Simulation summary

At the OFR2 level, HfZr2PtAu2Al3 in No. 38 (-4.5% biaxial strain in the (001) plane) shows a volume per atom of 17.0 Å³ per atom.
At the PET-OMAD-S (machine-learned potential) level, PdO2F in No. 20 (-3% biaxial strain in the (010) plane) shows a strain energy per atom of 9.943 meV/atom and a direction-averaged in-plane stress σip (positive for tension) of -4.968 GPa.
At the HSE06+D3(BJ) level, ordered Zr0.75Ti0.25S2 in No. 166 (at 1 GPa) shows a calculated direct gap Eg,dir of 1.123 eV.
According to DFT-r2SCAN, Ca4ZnCu5In2 in No. 38 has an E_f of -0.23 eV/atom.
At the PET-OMAD-S+D3(BJ) (machine-learned potential) level, C10H9NO2 in No. 4 (at 2 GPa) (remark: without LO-TO splitting) shows a top zone-centre optical mode of 3130 cm⁻¹.
At the MACE-MPA-0 (machine-learned potential) level, ordered ScAs0.5Sb0.5 in No. 123 shows a bulk modulus B0 of 72 GPa.
At the DFT-PBEsol level, CoPtAs in No. 216 shows a lowest zone-center optical phonon frequency (negative if imaginary) of 184.8 cm⁻¹.
According to PET-OMat-S+D3(BJ) (machine-learned potential), C16H11ClO in No. 1 (+2.25% uniaxial strain along [010]) has a volume per atom of 10.0 Å³ per atom. Experimentally, unstrained C16H11ClO (P1) has a volume of 10.22 Å³/atom (100 K, diffraction).
At the r²SCAN+D3(BJ) level, AuCl3 in P21/c shows an electron band mass of 1.99 m₀.
According to DFT-HSE06, Cu2CoGaSe4 in No. 42 (spins parallel) has a calculated energy band gap of 0.00 eV.
According to DFT-r2SCAN, Cd3Hg2STe4 in No. 160 has a calculated energy band gap of 0.20 eV.
At the SCAN+rVV10 level, Ni3Pd3AgBi in Amm2 (spins ferromagnetic) shows a net spin moment of 0.19 μB per atom.
At the r²SCAN+D3(BJ) level, C2H7N3O2 in No. 2 (at 4 GPa) (remark: without LO-TO splitting) shows a top zone-centre optical mode of 3324 cm⁻¹.
According to r²SCAN+D3(BJ), body-centered tetragonal niobium(IV) oxide in No. 88 has a directional harmonic mean hole mass ⟨1/mh*⟩⁻¹ of 3.161 m₀.
According to DFT-PBEsol, CrMn3Ni2 in No. 38 (remark: doubtful: two programs disagree under PBEsol) has an extinction coefficient κ (λ = 589 nm) of 5.682 and an extinction coefficient κ (λ = 193 nm) of 2.225.
According to DFT-HSE06, PtNi2Ge4 in No. 166 has a calculated energy band gap of 0.00 eV.
At the DFT-r2SCAN level, Ba2PdS in No. 166 (on the lattice of Ba2PdSe) shows a Voigt–Reuss–Hill shear modulus of 18.01 GPa, a Young's modulus (Voigt–Reuss–Hill average) of 44.77 GPa, a c11 of 51.61 GPa, a c12 of 15.77 GPa and a c13 of 18.62 GPa.
At the DFT-PBEsol level, trimanganese silicide in No. 223 (no spin) shows a density of states within about 0.2 eV of the Fermi energy of 1.674 states/eV per atom and an energy difference ΔE with respect to the ferromagnetically initialised state of 8.45 meV per Mn atom.
At the DFT-HSE06 level, Ca5CrSe6 in C2/m shows a highest spin magnetic moment among all atomic sites of 3.742 μ_B.
At the DFT-r2SCAN level, Ni7AuIn4 in No. 187 shows a lattice constant a of 4.353 angstrom, a c-axis lattice parameter of 10.61 angstrom, a volumetric mass density of 10.18 g cm⁻³ and a mean nearest-neighbor separation of 2.531 angstrom.
According to vdW-DF-cx, Tl4MnSnF12 in R-3m (at 6 GPa) has a directional harmonic mean hole mass ⟨1/mh*⟩⁻¹ of 1.590 m₀ and a highest spin magnetic moment among all atomic sites of 2.599 μ_B.
At the RPA@r²SCAN level, CaH2Te2 in No. 164 shows an E_f of -0.55 eV/atom.
According to EV93, BaCaAl4O8 in Pm (-1.5% biaxial strain in the (100) plane) has an absorption edge at α = 10 μm⁻¹ of 5.927 eV, a R at 589 nm of 8.840 %, a refractive index at 589 nm of 1.846, an extinction coefficient κ (λ = 589 nm) of 0.000, a refractive index at 193 nm of 2.233 and an extinction coefficient κ (λ = 193 nm) of 0.237.
According to MACE-MPA-0 (machine-learned potential), zircon-type ScPO4 in I41/amd (+2.4% uniaxial strain along [100]) has a volume per atom of 11.1 Å³ per atom. In experiments on unstrained ScPO4 (I41/amd), the volume is 10.43 Å³/atom (diffraction).
At the DFT-HSE06 level, AgCNS in No. 15 (-1.5% biaxial strain in the (100) plane, other dimensions held) shows a calculated energy band gap of 3.43 eV. Experiment gives AgCNS (C2/c) a band gap of 3.4 eV (powder, nanostructure, diffuse reflectance).
At the PET-OMAD-S (machine-learned potential) level, PtPd8 in I4/mmm (remark: without LO-TO splitting) shows a top zone-centre optical mode of 201 cm⁻¹.
According to DFT-HSE06, SbNiF6 in R-3 (at 4.5 GPa) has a net spin moment of 0.13 μB per atom.
According to DFT-PBEsol, Ti5Ir4Al in No. 123 (remark: without LO-TO splitting) has a top zone-centre optical mode of 334 cm⁻¹.
At the rSCAN level, Ca2NbN3 in No. 15 (-3% biaxial strain in the (010) plane, other dimensions held) shows a calculated energy band gap of 2.42 eV.
At the DFT-HSE06 level, AgH2PO4 in No. 43 (on the lattice of KH2PO4) shows a calculated direct gap Eg,dir of 4.568 eV.
According to GLLB-SC, anticotunnite lithia has an electron band mass of 0.83 m₀.
According to DFT-HSE06, Ti2SnSe6 in No. 12 (remark: doubtful: it includes the strain energy of another functional's geometry) has an E_f of -0.95 eV/atom.